DFT results

Crystal & Space group & Case & experimental value & Method & Remark & Mean atomic volume [A^3/atom] \\
\hline
Ruddlesden–Popper bilayer strontium ruthenate & #139 & uniaxial strain ∥ [001]: -1.2% & unstrained Sr3Ru2O7 (I4/mmm): volume 12.96 Å³/atom (diffraction) & MACE-MPA-0 (machine-learned potential) & - & 13.5 \\
CrMnP2S6 & C2 & +0.5% biaxial strain in the (001) plane & - & rev-vdW-DF2 & - & 19.0 \\
Al2B2N3P & Pmm2 & at 1 GPa & - & rev-vdW-DF2 & - & 12.2 \\
γ′-tetranickel nitride & - & - & - & DFT-PBE & - & 10.4 \\
LiAgCl2 & P4/mmm & - & - & vdW-DF & - & 22.0 \\
CrVO3 & R32 & +1% biaxial strain in the (0001) plane & - & DFT-PBE & - & 10.0 \\
2H-gallium(III) phosphide & - & - & GaP (F-43m): volume 20.24 Å³/atom (diffraction) & PBE+D3(BJ) & - & 20.3 \\
AuAg2Cd & Fm-3m & - & - & vdW-DF-cx & - & 17.5 \\
dolomite CaMgC2O6 & R-3 & - & volume 10.71 Å³/atom (diffraction) & r2SCAN+rVV10 & - & 10.5 \\
hexagonal Cr$_{5}$TaN$_{6}$ & #187 & -1.5% biaxial strain parallel to (0001) & - & DFT-PBE & - & 8.4 \\
rock-salt potassium fluoride & - & - & volume 19.11 Å³/atom (diffraction) & DFT-PBE & - & 19.9 \\
orthorhombic Sn$_{2}$SiGeSe$_{8}$ & #47 & - & - & DFT-r2SCAN & - & 25.4 \\
3C-silicon carbide & #216 & uniaxial strain ∥ [001]: +1.2% & unstrained SiC (F-43m): volume 10.35 Å³/atom (diffraction) & Tersoff (force field) & - & 9.9 \\
CsPt2Se3 & R-3m & +1% biaxial strain in the (10-10) plane & - & DFT (LDA) & - & 27.3 \\
tetragonal MoW$_{3}$O$_{12}$ & #75 & - & - & PET-OMAD-S (machine-learned potential) & - & 13.6 \\
tetragonal HgAgO & #123 & - & - & DFT-PBEsol & - & 16.8 \\
Ga₄TeSeS₂ & #156 & - & - & PET-OMAD-S+D3(BJ) (machine-learned potential) & - & 22.6 \\
monoclinic TaSbO & #14 & - & - & DFT-PBEsol & - & 17.4 \\
orthorhombic CaBa$_{2}$As$_{2}$ & #36 & - & - & DFT-PBEsol & - & 34.6 \\
In3GaP4 & I-43m & - & - & PET-MAD-S 1.6 (machine-learned potential) & - & 19.7 \\
rhombohedral In$_{2}$PAs & #160 & +3% biaxial strain parallel to (0001) & - & DFT-PBEsol & - & 27.9 \\
cubic Fe$_{2}$Ni & #225 & - & - & vdW-DF-C09 & - & 13.1 \\
TiWO5 & I4mm & at 5 GPa & - & PET-OMat-S (machine-learned potential) & - & 17.3 \\
MoReS2Te2 & Pmn21 & - & - & rev-vdW-DF2 & - & 21.5 \\
orthorhombic MnCoAs$_{2}$ & #31 & P = 16 GPa & - & DFT-PBE & - & 12.6 \\
orthorhombic TlV$_{2}$Sr$_{4}$O$_{9}$ & #42 & - & - & PBE+U & - & 14.5 \\
orthorhombic Nb$_{2}$Cs$_{2}$I$_{3}$Br$_{3}$ & #38 & +0.5% biaxial strain parallel to (001) & - & DFT (LDA) & - & 32.5 \\
cubic barium tin oxide & - & - & volume 13.87 Å³/atom (diffraction) & CHGNet 0.3.0+D3(BJ) (machine-learned potential) & - & 14.4 \\
monoclinic Ni$_{3}$CoGe$_{2}$Si$_{2}$ & #6 & uniaxial strain ∥ [010]: +1.5% & - & DFT-PBEsol & - & 12.4 \\
cubic RuLuBa$_{2}$O$_{6}$ & #225 & - & volume 14.15 Å³/atom (diffraction) & MACE-MPA-0 (machine-learned potential) & not the ground state & 14.6 \\
monoclinic cobalt diantimonide & - & uniaxial strain ∥ [100]: -1.2% & - & DFT-PBEsol & - & 19.5 \\
orthorhombic AuCoVY & #38 & P = 2.5 GPa & - & DFT-PBE & - & 18.7 \\